Computed values

PBEsol run on Ge3O8Sn (#3), uniaxial strain ε = -1% along [001] finished: electron effective mass = 0.20 mₑ
PBEsol+U run on lead zirconium titanium oxide Pb3ZrTi2O9 (#99) finished: harmonic average of the effective mass of holes over crystal directions = 0.599 mₑ
PBEsol run on Ge3Hf3N8 (#174) finished: harmonic average of the effective mass of holes over crystal directions = 1.293 mₑ
WC run on TeO3 (R-3c), at 15 GPa finished: calculated lowest direct band-gap energy E_dir = 1.950 eV
PBEsol run on In2ScAlN4 (Pm), +2% biaxial strain in the (100) plane finished: lattice parameter along the a axis = 5.805 Å, unit cell dimension b = 3.452 Å, unit-cell parameter c = 6.051 Å, D_calc = 5.231 g/cm^3, nearest-neighbor distance averaged over all atoms = 2.014 Å, min. Al–1NN distance = 1.909 Å
PBE run on BaSrTi2O6 (Pm), at 4 GPa finished: calculated lowest direct band-gap energy E_dir = 2.418 eV; vs lab value: BaSrTi2O6 (alloy, Pm-3m): smallest direct gap 3.96 eV (film, optical transmittance)
HSEsol run on PbSi7 (Pm) finished: calculated energy band gap = 0.00 eV
PET-MAD-S 1.6 (machine-learned potential) run on Ge2Pd6Si (#174), -2.4% biaxial strain parallel to (0001) finished: volume = 14.7 Å³/atom
PBEsol run on As3In4Sb (#38), -3% biaxial strain parallel to (001) finished: energy relative to the unstrained structure = 12.33 meV atom⁻¹, ⟨σ_∥⟩ (tension positive) = -2.268 GPa
SevenNet-l3i5+D3(BJ) (machine-learned potential) run on WSeTe (P-6m2) finished: E_f = -0.32 eV/atom
PET-OMat-S (machine-learned potential) run on gold copper antimonide Au3Cu3Sb2 (#25) finished: E_f = 0.06 eV/atom
PBE run on cubic BaO3Ti (#221), +3% biaxial strain parallel to (001) finished: electron effective mass = 0.65 mₑ; vs lab value: unstrained BaO3Ti (P4mm): electron mass 6.5 m_e